First-principles data

We ran PBE+U on trigonal Li<sub>2</sub>V<sub>6</sub>TlO<sub>12</sub> (space group P-3, no. 147) and found that its volume per atom is 10.7 Å³/atom.
When orthorhombic Ho<sub>2</sub>Fe<sub>4</sub>Si<sub>5</sub> (space group Ibam, no. 72) is calculated with PBE, the length of lattice vector a is 7.609 Å, the b is 16.25 Å and the unit-cell edge length c is 5.093 Å.
We ran LDA on hexagonal strontium digallide (SrGa<sub>2</sub>) (space group P6/mmm, no. 191) and found that its formation energy is -0.60 eV per atom.
We ran PBEsol on CuAu-ordered GaAlAs<sub>2</sub> (biaxial ε<sub>∥</sub> = -1%, (001) plane) (remark: without LO-TO splitting) and found that its highest Γ-point phonon frequency is 373 1/cm.
Experiment gives SiS2 (Ibam) a = 5.564 Å (structure determination, on the paper's own axes) and a density of 2.02 g/cm³ (orthorhombic). We ran PBE+D3(BJ) on orthorhombic SiS2 (space group Ibam) and found that its length of lattice vector a is 5.391 Å, its b is 9.545 Å, its unit-cell edge length c is 5.520 Å, its mass per unit volume is 2.156 g/cm^3, its mean NN distance is 2.140 Å and its min. Si–1NN distance is 2.140 Å.
When trigonal CoZnO<sub>2</sub> (space group P3m1, no. 156) (biaxial ε<sub>∥</sub> = -0.75%, (0001) plane) is calculated with PBE (remark: not the ground state), the relative change in the (0001) interplanar spacing is 0.716 %.
When In2TeSe (space group R3m) is calculated with r2SCAN+rVV10, the CBM effective mass is 0.08 mₑ.
We ran MACE-MPA-0 (machine-learned potential) on orthorhombic SnSi<sub>3</sub>Ge<sub>4</sub> (space group Amm2, no. 38) (biaxial ε<sub>∥</sub> = -2.4%, (010) plane) and found that its volume per atom is 22.7 Å³/atom.
As measured, NaCoO2 (R-3m) has a highest zone-centre phonon of 586 cm⁻¹ (powder, Raman scattering). When O3-sodium cobalt oxide is calculated with PBEsol (remark: without LO-TO splitting), the highest Γ-point phonon frequency is 577 1/cm.
When Zn6SSe5 (space group Cm) is calculated with PBE, the volume per atom is 23.0 Å³/atom.
When SnHf3O8 (space group P3m1) is calculated with PBE, the CBM effective mass is 1.06 mₑ.
We ran PBEsol on orthorhombic B<sub>4</sub>P<sub>2</sub>AsSb (space group Pmm2, no. 25) (remark: doubtful) and found that its average high-frequency dielectric constant is 10.40 and its zero-frequency electronic refractive index (directional average) is 3.226.
As measured, CoSi2 (Fm-3m) has a volume of 12.87 Å³/atom (diffraction). When tetragonal cobalt disilicide (CoSi<sub>2</sub>) (space group I4/mmm, no. 139) is calculated with PBEsol, the volume per atom is 11.8 Å³/atom.
When cubic SrRu<sub>2</sub>HfO<sub>6</sub> (space group Fm-3m, no. 225) is calculated with PBEsol, the volume per atom is 11.6 Å³/atom.
When Ti2Ru3RhAl2 (space group P4/mmm) is calculated with PET-OMAD-S (machine-learned potential), the B<sub>0</sub> is 201 GPa.
When trigonal V<sub>6</sub>SbN<sub>2</sub> (space group P312, no. 149) is calculated with PET-OMAD-S (machine-learned potential), the lowest ω<sub>opt</sub>(Γ) (< 0 if imaginary) is -116.2 1/cm.
We ran r2SCAN on monoclinic Si<sub>5</sub>Ge<sub>7</sub> (space group C2, no. 5) and found that its computed bandgap energy is 1.02 eV.
When rhombohedral In<sub>3</sub>Ga<sub>4</sub>As<sub>7</sub> (space group R3m, no. 160) is calculated with PET-MAD-S 1.6 (machine-learned potential) (remark: without LO-TO splitting), the highest Γ-point phonon frequency is 267 1/cm.
When hexagonal WMoSe<sub>2</sub>Te<sub>2</sub> (space group P-6m2, no. 187) (under biaxial strain of +2.4% in the (0001) plane, other dimensions fixed) is calculated with LDA (remark: doubtful: the gap is so narrow that the bands may be inverted), the directional harmonic mean hole mass ⟨1/m<sub>h</sub>*⟩⁻¹ is 0.879 mₑ.
When Ga2PAs (space group Pmn21) is calculated with GFN1-xTB (tight binding), the Debye temperature from elastic constants is 316.1 K.
When monoclinic SnSi<sub>5</sub>Ge<sub>5</sub>C (space group Pm, no. 6) (-1% uniaxial strain parallel to [100]) is calculated with PBEsol, the length of lattice vector a is 6.591 Å, the b is 3.833 Å, the unit-cell edge length c is 9.541 Å, the mass per unit volume is 4.369 g/cm^3, the mean NN distance is 2.254 Å and the min. Sn–1NN distance is 2.217 Å.
We ran PBE on tetragonal CuCo<sub>7</sub> (space group P4/mmm, no. 123) (biaxial ε<sub>∥</sub> = -1.5%, (001) plane) and found that its electronic density of states near the Fermi level (within about 0.2 eV) is 1.135 states/eV per atom, its DOS spin polarization near E<sub>F</sub> is -72.82 %, its largest local magnetic moment (spin contribution) is 1.650 μ_B, its energy difference ΔE with respect to the unstrained lattice is 3.677 meV atom⁻¹ and its half-trace of the in-plane stress tensor (compression negative) is -3.709 GPa.
We ran PBEsol on monoclinic Pt<sub>2</sub>Ni<sub>2</sub>SiGe<sub>3</sub> (space group Pm, no. 6) (-0.5% uniaxial strain parallel to [001]) and found that its volume per atom is 14.3 Å³/atom.
We ran LAK on orthorhombic Pd<sub>2</sub>GeIn (space group C222, no. 21) and found that its electronic density of states near the Fermi level (within about 0.2 eV) is 0.443 states/eV per atom and its average Fermi velocity is 6.376 10⁵ m/s.